| Formula | Space group | System | Functional | Remark | net magnetic moment μ [μB per atom] | experiment |
|---|---|---|---|---|---|---|
| FeCN2 | R-3m | - | r2SCAN+rVV10 | - | 0.00 | - |
| trigonal Mn<sub>2</sub>CaAs<sub>2</sub> | P-3m1 | +3% biaxial strain in the (0001) plane | TM | not the ground state | 1.15 | - |
| Cu3CeBi2 | P-3m1 | - | PBEsol+SOC | - | 0.15 | - |
| tetragonal ZnFe<sub>2</sub>Au | P4/mmm | - | MN12-SX | - | 1.40 | - |
| cubic GaNiPdZr | F-43m | on the lattice of ZrPdNiSn | mBEEF | - | 0.00 | - |
| monoclinic Pt<sub>4</sub>Ni | C2/m | - | r²SCAN | - | 0.33 | - |
| VPd2Al | Fm-3m | - | HSE06 | not the ground state | 0.62 | - |
| tetragonal vanadyl molybdate | P4/n | - | LDA | - | 0.10 | - |
| tetragonal GaMnGe | P4/nmm | - | HSE06 | - | 1.27 | saturation moment per atom = 0.5533 μB (4.2 K, saturation magnetization) |
| cubic SnRuCo<sub>2</sub> | Fm-3m | - | HSE06 | - | 1.47 | - |
| tetragonal InPdNi<sub>2</sub> | P4/mmm | - | GGA-PBEsol | - | 0.16 | - |
| trigonal InVPF<sub>6</sub> | P3 | - | r²SCAN | - | 0.33 | - |
| orthorhombic YSmO<sub>2</sub>Br<sub>2</sub> | Imma | - | HSE06 | doubtful: it relaxed to a cell whose proportions differ from the given one's by over 8% | 0.83 | - |
| tetragonal Ti<sub>2</sub>Ni<sub>2</sub>BaO<sub>7</sub> | I4/mmm | - | MS0 | not the ground state | 0.33 | - |
| trigonal Ni<sub>3</sub>Pt<sub>5</sub>Ir | P31m | - | GGA-PBEsol | - | 0.36 | - |
| monoclinic GaAlFe<sub>4</sub>B<sub>4</sub> | C2/m | - | r2SCAN+SOC | - | 0.60 | - |